DFT results

Formula & Space group & System & Method & Remark & Highest phonon wavenumber at q = 0 (without LO–TO splitting) [cm-1] & experiment \\
\hline
Co$_{5}$Pd & P-3m1, No. 164 & pressurized to 5 GPa & CHGNet 0.3.0 (machine-learned potential) & without LO-TO splitting & 229 & - \\
tetragonal SrTiO3 & I4/mcm & +2% uniaxial strain along [100], other dimensions held & PBEsol & without LO-TO splitting & 801 & unstrained SrTiO3 (cubic perovskite, Pm-3m): highest zone-centre phonon = 544 cm⁻¹ (single crystal, 300 K, infrared ellipsometry) \\
Ca$_{2}$Al$_{2}$Se$_{5}$ & P-3m1, No. 164 & (0001) plane strained biaxially by +1.5% & rVV10 & without LO-TO splitting & 437 & - \\
Ba$_{3}$Bi$_{2}$O$_{5}$Se & P4/mmm, No. 123 & cell parameters taken from Ba$_{3}$In$_{2}$O$_{5}$Se & PBEsol & without LO-TO splitting & 539 & - \\
wurtzite GaN & P63mc & +2% biaxial strain in the (10-10) plane, other dimensions held & PBEsol & without LO-TO splitting & 641 & unstrained GaN (P63mc): highest zone-centre phonon = 692 cm⁻¹ (300 K, inelastic x-ray scattering) \\
MnAl & Pm-3m, No. 221 & (111) plane strained biaxially by +1% & PBEsol & without LO-TO splitting & 353 & - \\
K$_{2}$GaScO$_{4}$ & P2/m, No. 10 & - & r²SCAN+D3(BJ) & without LO-TO splitting & 576 & - \\
alpha-NO$_{2}$ & - & - & LDA & without LO-TO splitting & 1843 & highest zone-centre phonon = 1724 cm⁻¹ (Raman) \\
TaWSe$_{3}$Te & P3m1, No. 156 & - & rVV10 & without LO-TO splitting & 273 & - \\
Sr$_{6}$HfO$_{8}$ & Fm-3m, No. 225 & - & PBEsol & without LO-TO splitting & 572 & - \\
Ag4Au2TaNbS8 & P-4m2 & -3% biaxial strain in the (001) plane & r2SCAN & without LO-TO splitting & 390 & - \\
InSbSe$_{3}$ & Cmc2$_{1}$, No. 36 & under uniaxial strain of -3% in the [100] direction & MACE-MPA-0+D3(BJ) (machine-learned potential) & without LO-TO splitting & 217 & - \\
NiAuSn & I4/mmm, No. 139 & - & PBEsol & without LO-TO splitting & 205 & - \\
Ti$_{3}$Co & Immm, No. 71 & [100], [001] shear strain component = +4.5% & MEAM (force field) & doubtful: it relaxed to a cell whose proportions differ from the given one's by over 8%; without LO-TO splitting & 320 & - \\
Hf$_{2}$ZrTi$_{3}$N$_{6}$ & C2/m, No. 12 & - & HSE06 & without LO-TO splitting & 557 & - \\
Hf3Ge3N8 & R-3m & +1.5% biaxial strain in the (11-20) plane & r2SCAN & without LO-TO splitting & 846 & - \\
chalcopyrite AgAlTe$_{2}$ & - & (110) plane strained biaxially by -0.8% & PBEsol & without LO-TO splitting & 314 & - \\
Be$_{2}$Zn$_{2}$TeSe$_{3}$ & Pm, No. 6 & (100) plane strained biaxially by +2% & r2SCAN & without LO-TO splitting & 482 & - \\
Ti$_{2}$N & P-3m1, No. 164 & cell parameters taken from Hf$_{2}$N & r2SCAN & without LO-TO splitting & 449 & - \\
In$_{3}$PtSn$_{8}$ & Pm-3m, No. 221 & - & r2SCAN & without LO-TO splitting & 137 & - \\
NiCu$_{8}$ & I4/mmm, No. 139 & - & PBEsol & without LO-TO splitting & 241 & - \\
Cu$_{3}$VS$_{3}$Se & R3m, No. 160 & - & r2SCAN & without LO-TO splitting & 446 & - \\
GeHgSe$_{2}$ & R3m, No. 160 & - & rVV10 & without LO-TO splitting & 213 & - \\
Ta2Nb3HfC6 & P3m1 & - & PBEsol & without LO-TO splitting & 685 & - \\